* gamma-Sr2GeSe4, -1.5% isotropic strain within the (001) plane: DFT (r2SCAN) static dielectric constant 11.0
* hexagonal LiSrP (P-6m2): DFT (r2SCAN) static dielectric constant 17.8
* 15R-ZnS, +1.2% axial strain in the [11-20] direction: DFT-PBEsol static dielectric constant 8.9; vs expt.: unstrained ZnS (F-43m): static permittivity 8.9 (300 K, oscillator fit to infrared reflectivity)
* HfTiSnO6 (P312): DFT-PBEsol static dielectric constant 34.4